{"compound": "hexagonal Ti2CS", "space_group": "P6_3/mmc, hexagonal", "method": "vdW-DF2", "longitudinal wave velocity vl [km/s]": 8.35, "transverse sound velocity [km/s]": 5.07, "Debye temperature (ΘD) [K]": 703, "experiment": "longitudinal speed of sound = 8.2 km/s (hexagonal 211 MAX phase, ceramic, 300 K, ultrasonic echo-pulse), transverse speed of sound = 5200 m/s, or 5.2 km/s (polycrystal), Debye temperature = 611 K (211 MAX phase, calorimetric)"}